Calculated properties

Within r2SCAN+rVV10, Mo4S3Te5 (Cm) (-2.25% uniaxial strain along [100], other dimensions held) is found to have a total energy per atom referenced to zero strain of 2.104 meV per atom and a uniaxial stress σ (positive in tension) of -1.236 GPa. Within r2SCAN, Cd2SeTe (Cm) is found to have a calculated band gap of 0.0 eV. Within PBEsol, Co2NiTe4 (Fd-3m) is found to have a density of states within about 0.4 eV of the Fermi energy of 0.425 states/eV per atom, a G_H of 41.67 GPa, a polycrystalline Young's modulus (Hill) of 110.1 GPa, an elastic modulus C11 of 165.9 GPa, an elastic modulus C12 of 70.46 GPa and an elastic modulus C44 of 38.07 GPa. CaCl2 (Fm-3m) was studied in PBE (remark: without LO-TO splitting), where its highest phonon wavenumber at q = 0 (without LO–TO splitting) equals 186 cm^-1. Within PBE, wurtzite CdTe (P63mc) (at 1.5 GPa) is found to have a volume strain ε_V of -3.793 %. Within r2SCAN, NiRb2F6 (Fm-3m) ((001) in-plane biaxial strain of +3%) (remark: doubtful) is found to have an average electron effective mass of 3.63 m_0. Within r2SCAN+D3(BJ), In8Te2Se3S3 (Cm) is found to have an average electron effective mass of 0.13 m_0. Within MACE-MPA-0 (machine-learned potential), ZrMoC2 (P4/mmm) is found to have a lowest q = 0 optical phonon frequency ν_opt (minus sign if imaginary) of -109.5 cm^-1. Within PBEsol, InScN2 (R-3m) (under an applied pressure of 2 GPa) is found to have a lowest q = 0 optical phonon frequency ν_opt (minus sign if imaginary) of 137.6 cm^-1. ZrCdCSe (P3m1) (+2% uniaxial strain parallel to [0001]) was studied in PBE+D2, where its calculated band gap equals 0.8 eV. Ge3Si3N8 (R-3m) (+1.5% biaxial strain in the (0001) plane) was studied in PBE+D3(BJ), where its volume equals 9 Å^3/atom. VCoHfSi2 (I-4m2) (lattice parameters set to HfCoNiSi2 values) was studied in PBE, where its magnetic moment per atom equals 0.4 μB/atom. NbRuCo (Imma) was studied in PBEsol, where its largest Co–ligand distance in the first coordination shell equals 2.441 angstrom. Within rVV10, FeBr3 (R-3) ((0001) in-plane biaxial strain of -1.2%) (remark: without LO-TO splitting) is found to have a highest phonon wavenumber at q = 0 (without LO–TO splitting) of 205 cm^-1. Within HSE06@PBE, InAgAsCl (I212121) ((001) in-plane biaxial strain of +2%) is found to have a calculated E_g^dir of 1.182 eV. Cd2AsCl (P3m1) (under an applied pressure of 1.5 GPa) was studied in PBE+D3(BJ), where its volume equals 28 Å^3/atom. Within r2SCAN, CoScSr3O6 (R-3c) is found to have a largest local magnetic moment (spin contribution) of 0.000 μB. SiGe (Cm) was studied in PBE, where its volumetric mass density equals 3.811 g/cm3, its average distance from each atom to its closest neighbor equals 2.402 angstrom, its cell length a equals 13.14 angstrom, its lattice constant b equals 3.960 angstrom, its c equals 9.695 angstrom and its angle β between the conventional lattice vectors a and c equals 119.5 °. Within r2SCAN, Ni2AgLiF6 (Cmcm) is found to have a largest local magnetic moment (spin contribution) of 1.740 μB. Within r2SCAN+rVV10, 3C-SiC (F-43m) (remark: doubtful: it includes the strain energy of another functional's geometry) is found to have a ΔH_f of -0.4 eV atom⁻¹. In the lab, SiC (F-43m) shows a formation enthalpy of -62.7 kJ/mol (3C, 298 K). Within LDA, PrOCl (P4/nmm) (+1.5% biaxial strain in the (001) plane) is found to have a volume of 17 Å^3/atom. In experiments on unstrained PrOCl (P4/nmm), the volume is 18.63 Å³/atom (diffraction). rutile (TiO2) was studied in HSE06, where its calculated band gap equals 3.3 eV. In the lab, it shows a band gap of 3.0 eV (rutile, bulk). AlGaIn2N4 (I-4) (+4.5% shear deformation between [100] and [001]) was studied in HSE06@PBE, where its calculated E_g^dir equals 1.907 eV. Within PBE+U, MnAu2O3 (Pmmn) is found to have a volume of 14 Å^3/atom. Within PBE+D3(BJ), MoWS2Se2 (P-6m2) ((0001) in-plane biaxial strain of -0.5%) is found to have a lowest q = 0 optical phonon frequency ν_opt (minus sign if imaginary) of 32.74 cm^-1. Within PBEsol, MnFeCo3Ni3 (P4mm) (+4.5% uniaxial strain along [001]) is found to have a density of states within about 0.2 eV of the Fermi energy of 1.246 states/eV per atom, a largest local magnetic moment (spin contribution) of 2.671 μB and a uniaxial stress σ (positive in tension) of 6.694 GPa. Within MACE-MPA-0 (machine-learned potential), Au3CoTh2 (P-6m2) is found to have a volume of 22 Å^3/atom. Within LDA, VKSO6 (P212121) (+1.8% shear deformation between [100] and [010]) is found to have a hole effective mass m_h* harmonically averaged over directions of 9.113 m_0, a total energy per atom referenced to zero strain of 0.213 meV per atom and a σ_shear of 0.280 GPa. Within PET-OMAD-S (machine-learned potential), 2H-CuGaO2 (P63/mmc) (-1% biaxial strain in the (0001) plane) is found to have a volume of 11 Å^3/atom. Experimentally, unstrained CuGaO2 (R-3m) has a volume of 11.32 Å³/atom (diffraction). Ag7Li (Fm-3m) (lattice parameters set to LiPd7 values) was studied in PET-OMAD-S (machine-learned potential), where its v_L (polycrystal) equals 5.036 km/s, its transverse sound velocity v_t of the polycrystalline aggregate equals 2.368 km/s and its θ_D from elastic constants equals 327.5 K. ZrCo6Ge6 (P6/mmm) (+1.6% biaxial strain in the (11-20) plane) was studied in LDA, where its cell length a equals 4.995 angstrom, its c equals 7.735 angstrom, its volumetric mass density equals 8.868 g/cm3, its average distance from each atom to its closest neighbor equals 2.433 angstrom, its shortest Co–neighbor distance in the first coordination shell equals 2.399 angstrom and its largest Co–ligand distance in the first coordination shell equals 2.591 angstrom. In experiments on unstrained ZrCo6Ge6 (P6/mmm), a = 5.061, c = 7.808 Å (diffraction) and the density is 8.45 g/cm³. Within PET-OMat-S (machine-learned potential), Ta2TiCN2 (P-3m1) is found to have an elastic modulus C44 of 163.8 GPa, a ν_H of 0.303, a v_L (polycrystal) of 6.223 km/s, a transverse sound velocity v_t of the polycrystalline aggregate of 3.307 km/s and a θ_D from elastic constants of 501.1 K.